Calculated properties

compound	symmetry	functional	result	lab value
In₂CaS₄	P3̄m1	r²SCAN+rVV10	volume per atom 25.5 Å³ per atom	In2CaS4 (Fd-3m): volume 22.33 Å³/atom (diffraction)
Fe₂AgLiTe₄	I4̄2m	r²SCAN+rVV10	formation energy per atom -0.21 eV atom⁻¹	-
ordered In₀.₂Al₀.₈P	I4̄	r²SCANh	magnetization M 0.00 μB/atom	-
ordered Rb₀.₅Na₀.₅Sn	P2₁/c	HSE06	calculated minimum vertical gap between the valence and conduction bands 1.12 eV	-
LiMg2AlS4	Pmn21	r²SCANh	formation energy per atom -1.59 eV atom⁻¹	-
Mn₃CoTlO₈	R3m	r²SCAN+rVV10	theoretical density 5.07 g/cm3; energy relative to competing phases 58 meV atom⁻¹; cohesion energy 4.90 eV atom⁻¹	-
CoFe2S6	P21	r²SCAN+rVV10	maximum local magnetic moment 0.97 μ_B; energy of the lowest non-ferromagnetic order relative to the ferromagnetic state 8.3 meV per magnetic atom	-
ZnMn2Te4	I-4	r²SCAN	calculated Eg 0.00 eV	-
Na23Tb3Mn10O36	P1	r²SCAN+U	theoretical density 4.49 g/cm3; energy relative to competing phases 36 meV atom⁻¹	-
U₅CN₃	R3m	r²SCAN	theoretical density 14.71 g/cm3; cohesion energy 6.44 eV atom⁻¹; density of states at the Fermi level 1.08 per eV per atom	-
YTi₃B₄O₁₂	R32	r²SCAN	magnetization M 0.00 μB/atom	-
ThLiNSe	R3̄m	r²SCANh	formation energy per atom -1.95 eV atom⁻¹	-
NbOCl₃	P4̄2₁m	r²SCAN+rVV10	theoretical density 3.14 g/cm3; energy relative to competing phases -20 meV atom⁻¹; cohesion energy 4.69 eV atom⁻¹	NbOCl3 (P42/mnm): density 3.05 g/cm³
Eu2VBr6	R-3	PBE	volume per atom 37.0 Å³ per atom	-
CsCl-type SrS	-	HSE06	calculated minimum vertical gap between the valence and conduction bands 2.85 eV; theoretical density 4.11 g/cm3; energy relative to competing phases 306 meV atom⁻¹	SrS (NaCl type, Fm-3m): density 3.7 g/cm³; SrS (phase not stated): smallest direct gap 4.83 eV (2 K, at X)
FeCuLiF₆	C2	r²SCAN+U	maximum local magnetic moment 4.05 μ_B; μ0M 0.49 T; energy of the lowest non-ferromagnetic order relative to the ferromagnetic state -33 meV per magnetic atom	-
SO2F2	P41212	r²SCAN+D4	theoretical density 2.31 g/cm3; energy relative to competing phases -81 meV atom⁻¹	-
GdCo2	Fd-3m	r²SCAN	theoretical density 9.75 g/cm3; cohesion energy 4.57 eV atom⁻¹; density of states at the Fermi level 1.01 per eV per atom	density 9.6 g/cm³
Mg₂GdN₂	P3̄m1	r²SCAN	theoretical density 5.82 g/cm3; energy relative to competing phases 258 meV atom⁻¹; cohesion energy 4.32 eV atom⁻¹; density of states at the Fermi level 0.19 per eV per atom	-
eitelite Na₂MgC₂O₆	-	DD-RSH-CAM	calculated difference between the lowest direct and fundamental band gaps (E_dir − Eg) in DD-RSH-CAM 0.10 eV	-
Y4NiPt3	Pm	r²SCAN	volume per atom 21.6 Å³ per atom	-
AgNa₂Cl₃	I4/mmm	r²SCAN	volume per atom 21.8 Å³ per atom	-
Cs6V2Br5F7	Amm2	r²SCAN+U	formation energy per atom -2.51 eV atom⁻¹	-
angelellite (Fe4O3(AsO4)2)	P-1	r²SCAN+U	theoretical density 4.74 g/cm3; energy relative to competing phases 37 meV atom⁻¹	density 4.867 g/cm³ (angelellite)